Computed values

Within MACE-MPA-0 (machine-learned potential), CoRh (P3m1) (remark: without LO-TO splitting) is found to have a highest-frequency Γ mode without LO–TO splitting of 246 cm-1.

Th3Al2 (P4/mbm) (+3% biaxial strain in the (001) plane, other dimensions held) was studied in PET-MAD-S 1.6 (machine-learned potential) (remark: without LO-TO splitting), where its highest-frequency Γ mode without LO–TO splitting equals 275 cm-1.

FeCoS₂ (R-3m) was studied in PET-OMat-S (machine-learned potential) (remark: without LO-TO splitting), where its highest-frequency Γ mode without LO–TO splitting equals 262 cm-1.

Within PET-MAD-S 1.6 (machine-learned potential), a 2D sheet of niobium disulfide (NbS₂) (remark: without LO-TO splitting) is found to have a highest-frequency Γ mode without LO–TO splitting of 409 cm-1.

Within MACE-MPA-0 (machine-learned potential), Fe₂Pd (I4/mmm) (remark: without LO-TO splitting) is found to have a highest-frequency Γ mode without LO–TO splitting of 219 cm-1.

Within MACE-MPA-0 (machine-learned potential), Rh₃Ag₃Sb₂ (P4mm) (remark: without LO-TO splitting) is found to have a highest-frequency Γ mode without LO–TO splitting of 175 cm-1.

Pb₃Hg₃S₂Se₄ (P4mm) was studied in PET-MAD-S 1.6 (machine-learned potential) (remark: without LO-TO splitting), where its highest-frequency Γ mode without LO–TO splitting equals 239 cm-1.

RbMg₂AsSe (I-4m2) was studied in r2SCAN (remark: without LO-TO splitting), where its highest-frequency Γ mode without LO–TO splitting equals 329 cm-1.

Within BLYP, Lu₂CuGa₈ (P4/mmm) (remark: without LO-TO splitting) is found to have a highest-frequency Γ mode without LO–TO splitting of 201 cm-1.

Within SevenNet-l3i5 (machine-learned potential), Ta₂NbCN₂ (P3m1) (remark: without LO-TO splitting) is found to have a highest-frequency Γ mode without LO–TO splitting of 656 cm-1.

Within MACE-MPA-0+D3(BJ) (machine-learned potential), SnCSi₂O₈ (P3m1) (remark: without LO-TO splitting) is found to have a highest-frequency Γ mode without LO–TO splitting of 1206 cm-1.

K₄PtNiH₄ (P4/mmm) (-3% [110] uniaxial strain, lateral dimensions fixed) was studied in MACE-MPA-0+D3(BJ) (machine-learned potential) (remark: without LO-TO splitting), where its highest-frequency Γ mode without LO–TO splitting equals 1959 cm-1.

Within MACE-MPA-0 (machine-learned potential), InAl₃S₆ (Cm) (remark: without LO-TO splitting) is found to have a highest-frequency Γ mode without LO–TO splitting of 450 cm-1.

Within r2SCAN+rVV10, black arsenic (remark: doubtful: it relaxed to a cell whose proportions differ from the given one's by over 8%; without LO-TO splitting) is found to have a highest-frequency Γ mode without LO–TO splitting of 270 cm-1. When it is measured, the highest zone-centre phonon is 257.9 cm⁻¹ (orthorhombic black-phosphorus type, polarised Raman spectroscopy).

Within vdW-DF, GaAlSb₂ (P3m1) (remark: without LO-TO splitting) is found to have a highest-frequency Γ mode without LO–TO splitting of 298 cm-1.

CdZnGa₄O₈ (F-43m) was studied in MACE-MPA-0 (machine-learned potential) (remark: without LO-TO splitting), where its highest-frequency Γ mode without LO–TO splitting equals 701 cm-1.

rutile hafnium oxide was studied in PET-MAD-S 1.6 (machine-learned potential) (remark: without LO-TO splitting), where its highest-frequency Γ mode without LO–TO splitting equals 799 cm-1. As measured, HfO2 (monoclinic, P21/c) has a highest zone-centre phonon of 774 cm⁻¹ (highest Raman-active mode, Raman spectroscopy).

Within PBE, AsGa₂BN₄ (Pm) (remark: without LO-TO splitting) is found to have a highest-frequency Γ mode without LO–TO splitting of 1139 cm-1.

Within PET-OMat-S (machine-learned potential), MoRuSi (P-62m) (remark: without LO-TO splitting) is found to have a highest-frequency Γ mode without LO–TO splitting of 434 cm-1.

Within PBEsol, RuCo (Pm-3m) (remark: without LO-TO splitting) is found to have a highest-frequency Γ mode without LO–TO splitting of 219 cm-1.

zinc metasilicate (ZnSiO₃) (R32) was studied in rigid-ion Morse (force field) (remark: without LO-TO splitting), where its highest-frequency Γ mode without LO–TO splitting equals 920 cm-1.

Within PBE+D3(BJ), AgAsNF (R3m) (remark: without LO-TO splitting) is found to have a highest-frequency Γ mode without LO–TO splitting of 545 cm-1.

SiSn (R-3m) was studied in GFN1-xTB (tight binding) (remark: without LO-TO splitting), where its highest-frequency Γ mode without LO–TO splitting equals 400 cm-1.

Within PET-OMat-S (machine-learned potential), Al₄HfZrC₅ (R3m) (remark: without LO-TO splitting) is found to have a highest-frequency Γ mode without LO–TO splitting of 777 cm-1.